Computed values

Calculations on Al4PAs3 [P-4m2] with DFT-r2SCAN (remark: without LO-TO splitting) yield a highest-frequency Γ mode without LO–TO splitting of 438 cm^-1. With DFT-PBE, we obtain for BaSrMn2O6 [P-6m2] (spins ferromagnetic) (remark: doubtful: the gap is so narrow that the bands may be inverted) a directional harmonic mean hole mass ⟨1/m_h*⟩⁻¹ of 2.912 m0. With PET-OMAD-S+D3(BJ) (machine-learned potential), we obtain for InGaSSe [P-6m2] (under biaxial strain of +1.5% in the (0001) plane, other dimensions fixed) (remark: without LO-TO splitting) a highest-frequency Γ mode without LO–TO splitting of 314 cm^-1. Calculations on MnFe4 [I4/mmm] (+2% biaxial strain in the (001) plane, other dimensions held) with SCAN yield a theoretical E_gap of 0.00 eV. Calculations on Zr2InC MAX phase with DFT-PBEsol yield a volume of 17.9 Å³ per atom. With DFT (LDA), we obtain for SrAu5 [P6/mmm] a lowest optical phonon frequency at Γ (imaginary shown as negative) of 43.76 cm^-1. Calculations on PdSe [P63/mmc] with DFT-PBEsol yield an average DOS within approximately ±0.2 eV of the Fermi level of 0.461 states/eV per atom and a ⟨v_F⟩ of 4.947 10⁵ m/s. With MACE-MPA-0 (machine-learned potential), we obtain for Zr2Fe2AsI [R3m] (5 GPa) a volume of 16.7 Å³ per atom. With DFT-PBEsol, we obtain for RuCoNi [C2/m] (-1.5% strain applied along the [010] axis) a volume of 11.4 Å³ per atom. Calculations on PdNi6In5 [Imm2] with SevenNet-l3i5 (machine-learned potential) yield a lowest optical phonon frequency at Γ (imaginary shown as negative) of 41.45 cm^-1. Calculations on ordered Ge0.75Si0.25O2 [Immm] with DFT-PBEsol yield a directional harmonic mean hole mass ⟨1/m_h*⟩⁻¹ of 1.264 m0. Calculations on brannerite-type zinc metavanadate [C2/m] (-1.2% strain applied along the [010] axis) with DFT-r2SCAN yield a directional harmonic mean hole mass ⟨1/m_h*⟩⁻¹ of 1.280 m0. Calculations on Cd5ZnS2Se4 [P3m1] with PBE0@PBE yield a theoretical E_gap of 2.26 eV. Calculations on Sc5SbSe2Te7 [P3m1] with rVV10 (remark: doubtful: the gap is so narrow that the bands may be crossed or inverted) yield a theoretical E_gap of 0.02 eV. With DFT-r2SCAN, we obtain for PbGe2C [P3m1] (at 1 GPa) a theoretical E_gap of 0.00 eV. With TPSS, we obtain for nickel monosilicide [Fm-3m] an average DOS within approximately ±0.2 eV of the Fermi level of 0.582 states/eV per atom and a ⟨v_F⟩ of 8.170 10⁵ m/s. Calculations on TiMoNi2Si2 [Pmc2_1] with DFT-PBEsol yield a formation enthalpy of -0.74 eV atom⁻¹. Calculations on Hf2Ti2C3N [R-3m] ((0001) biaxial strain, ε = +2%) with DFT-PBEsol yield an a-axis length of 3.211 Å, a lattice constant c of 30.19 Å, a mass density of 9.293 g/cm³, an average nearest-neighbor distance of 2.224 Å, a shortest center-to-vertex distance in the Hf coordination polyhedron of 2.227 Å and a longest Hf bond length in the first coordination shell of 2.301 Å. Calculations on In5GaAlN7 [R3m] with DFT-PBE yield a formation enthalpy of -0.09 eV atom⁻¹. With r2SCAN+rVV10, we obtain for NbMoO4 [Pmn21] an average DOS within approximately ±0.4 eV of the Fermi level of 0.404 states/eV per atom. With GW (G0W0@LDA), we obtain for MgHgI4 [P-4m2] (+1.5% biaxial strain in the (001) plane) a theoretical minimum direct band gap of 2.869 eV. With DFT-PBEsol, we obtain for MnNbO4 [Cmmm] (remark: not the ground state) a formation enthalpy of -2.30 eV atom⁻¹. With DFT-PBEsol, we obtain for NaAuRe2O8 [I-4] (6 GPa) a volumetric strain of -10.24 %. Calculations on In2CrF4 [I4/mmm] with r2SCAN+rVV10 yield an average DOS within approximately ±0.2 eV of the Fermi level of 0.389 states/eV per atom, a spin polarisation of the electronic states near the Fermi level of 36.32 % and a largest local magnetic moment (spin contribution) of 2.827 μ_B. Calculations on Li2BiAsF12 [P-1] (under uniaxial strain of +1% in the [001] direction, other dimensions fixed) with vdW-DF yield a theoretical minimum direct band gap of 2.567 eV. With DFT-PBEsol, we obtain for monoclinic aluminium niobate (-0.5% strain applied along the [001] axis) a strain energy E_s of 0.255 meV per atom and a uniaxial stress (tension positive) of -1.281 GPa. When InGaO3 (P63/mmc) is measured, the volume is 11.42 Å³/atom (diffraction). Calculations on InGaO3 [R3] with MACE-MPA-0 (machine-learned potential) yield a volume of 12.3 Å³ per atom. With DFT-PBEsol, we obtain for ordered Sn0.5Ge0.5Te [R-3m] ((0001) biaxial strain, ε = +0.8%) a volume of 28.6 Å³ per atom. Calculations on Sn7C [P-43m] ((001) biaxial strain, ε = -3%) with GFN1-xTB (tight binding) yield a lowest optical phonon frequency at Γ (imaginary shown as negative) of -70.14 cm^-1. With MACE-MPA-0 (machine-learned potential), we obtain for LiAgC12 [P6/mmm] (remark: doubtful: it relaxed to a cell whose proportions differ from the given one's by over 8%) a volume of 10.3 Å³ per atom. In experiments on SrHfO3 (Pnma), the band gap is 6.1 eV (film, spectroscopic ellipsometry). With DFT-PBEsol, we obtain for SrHfO3 [I4/mcm] (on the lattice of SrTiO3) a theoretical minimum direct band gap of 4.304 eV. Calculations on CoGa4 [Im-3m] with rVV10 (remark: doubtful: it includes the strain energy of another functional's geometry) yield a formation enthalpy of -0.09 eV atom⁻¹.